Simulation summary

| Crystal | Symmetry | System | Method | Result | measured |
|---|---|---|---|---|---|
| Ruddlesden–Popper Sr3Ti2O7 | No. 139 | - | PBE0 | formation energy -3.2 eV/atom | - |
| ecandrewsite (ZnTiO3) | - | - | r2SCAN+rVV10 | lattice contribution to the thermal conductivity at 300 K, maximized over direction (Boltzmann equation, r2SCAN functional) 7.29 W m-1 K-1 | - |
| BiScO3 | R3c | - | HSE06 hybrid DFT | theoretical lowest direct bandgap 4.30 eV | - |
| tetragonal Mn3Pd | No. 115 | - | r2SCAN meta-GGA | total magnetic moment per atom 0.0 μB/atom | - |
| rhombohedral Ta4Ru | No. 166 | spin-orbit: if heavy | the bands' velocities (r2SCAN, with PBEsol's spin-orbit correction) | intraband plasma energy at the r2SCAN level 5.05 eV | - |
| Rb2CdGeTe4 | I-42m | - | r2SCAN+rVV10 with the gap of HSE06, with independent particles | highest principal refractive index n_max (λ → ∞) 2.77; single-oscillator energy E0 4.2 eV | - |
| monoclinic KLaSiSe4 | No. 4 | - | Meep, on r2SCAN with the gap of HSE06 | ER of the wire-grid polarizer (WGP) at 193 nm 33.9 dB; wire-grid polarizer transmittance at 193 nm 24 % | - |
| rhombohedral CdGaSbTe | No. 160 | - | HSE06, of the electrons alone, at long wavelengths | birefringence 0.176; index of refraction (n) 3.326 | - |
| La3Al5O12 garnet | - | wavelength: 165, thickness: 2000, diameter: 80, bias: 5, gap: HSE06, bands: semilocal | a photodiode's simulation (drift-diffusion, with HSE06's gap and AMSET on r2SCAN's bands) | bandwidth (BW) as a photodiode 1.93 GHz; QE at 165 nm 100 %; bandwidth-efficiency product (BEP) 1.93 GHz; J_sat 205.2 A/cm² | - |
| orthorhombic V4SiC2 | No. 63 | - | isotropic Eliashberg theory in r2SCAN | isotropic Eliashberg Tc 0.3 K | - |
| rock-salt LaAs | Fm-3m | - | G0W0 from HSE06 with spin-orbit coupling | E_inv (G0W0, negative for inverted bands) 0.41 eV; G₀W₀ margin of the topological class 0.41 eV | - |
| half-Heusler MnPtSb | - | - | r2SCAN meta-GGA | elastic shear modulus 35 GPa; modulus of elasticity 96 GPa | - |
| β-LaS2 | - | - | Boltzmann equation in r2SCAN | relative coherence contribution to the lattice thermal conductivity at 300 K (BTE, r2SCAN) 7.09 %; max-to-min anisotropy ratio of the phonon thermal conductivity at 300 K from r²SCAN BTE calculations 1.35; r2SCAN phonon thermal conductivity κph in the direction of poorest heat conduction at 300 K 2.33 W m-1 K-1; r2SCAN BTE mode-averaged phonon linewidth normalized by frequency at 300 K 1.69 %; isotropic average of the lattice thermal conductivity tensor at 300 K (Boltzmann transport, r2SCAN meta-GGA) 2.84 W m-1 K-1 | - |
| rhombohedral CuTaO3 | No. 167 | - | r2SCAN meta-GGA | crystallographic density Dx 8.83 g/cc; E_hull (compound itself excluded from the hull) 84 meV per atom; atomisation energy per atom 6.31 eV/atom | - |
| C54 TiSi2 | Fddd | spin-orbit: if heavy | r2SCAN meta-GGA | 300 K resistivity of 8-nm-wide square nanowires from r2SCAN, corrected for spin-orbit interaction where applicable 22.4 μΩ·cm | - |
| monoclinic Sc2GeTe4 | No. 12 | - | HSE06 hybrid DFT | theoretical band-gap energy 0.8 eV | - |
| tetragonal ordered Mg0.8Cd0.2S | No. 119 | (001)-oriented surface | r2SCAN meta-GGA | γ_surf 0.7 J/m^2 | - |
| β-V2O5 | - | - | HSE06+D3 | V/N 11 Å³ per atom | V2O5 (Pmmn): volume 12.80 Å³/atom (292 K, diffraction) |
| tetragonal CuMg7O8 | No. 123 | - | HSE06 hybrid DFT | highest zone-centre vibrational wavenumber from HSE06, excluding the LO shift 617 cm^-1; HSE06 integrated intensity of the strongest infrared band 2846 km/mol per formula unit; volume-normalized sum of all IR mode intensities calculated with HSE06 65.71 km/mol per Å³; fraction of the total IR intensity in the strongest line (HSE06) 29 % | - |
| rhombohedral CaHfN2 | No. 166 | - | r2SCAN meta-GGA | V/N 13 Å³ per atom | - |
| rhombohedral RhPd | No. 166 | - | DFT (PBEsol) | square-wire resistivity ρ (w = 8 nm, T = 300 K) 14.2 μΩ·cm | - |
| tetragonal TaAl5 | No. 129 | - | vdW-DF-cx | crystallographic density Dx 5.46 g/cc; E_hull (compound itself excluded from the hull) 41 meV per atom; density of states at the Fermi level 0.30 per eV per atom | - |
| cubic Ni20Al3B6 | No. 225 | - | r2SCAN meta-GGA | V/N 10 Å³ per atom | - |
| cubic Rb2HgAsI6 | No. 225 | (211)-oriented surface | r2SCAN+rVV10 | workfunction 5.1 eV | - |